[PBE] Ta3NbCo8 (space group R3m), +3% biaxial strain in the (0001) plane: magnetic moment = 0.26 Bohr magnetons per atom
[PBE] TiHfY₂O₇ (space group Cm, no. 8), at 10 GPa: volume per atom = 12.0 Å3/atom
[LDA] LaLu₃B (space group Pm3̄m, no. 221): formation energy per atom = 0.04 eV per atom
[rVV10] Sn3PtTe8 (space group P-3m1): volume per atom = 30.9 Å3/atom
[r2SCAN] vacancy-ordered double perovskite SnK₂Cl₆ (space group Fm3̄m, no. 225): volume per atom = 27.8 Å3/atom; vs experiment: volume 27.45 Å³/atom (diffraction)
[r2SCAN] Ag2PdSn (space group Pm), -1% biaxial strain in the (100) plane: volume per atom = 17.7 Å3/atom
[GFN1-xTB (tight binding)] zinc-blende InAs (space group F4̄3m, no. 216): volume per atom = 28.2 Å3/atom; vs experiment: volume 27.79 Å³/atom (diffraction)
[PBE] Ni₂RuCoSi₄ (space group Pm, no. 6): DOS within ~0.2 eV of E_F = 0.396 states/eV per atom, spin polarisation near the Fermi level = -30.22 %, highest spin moment of any atom = 0.284 μB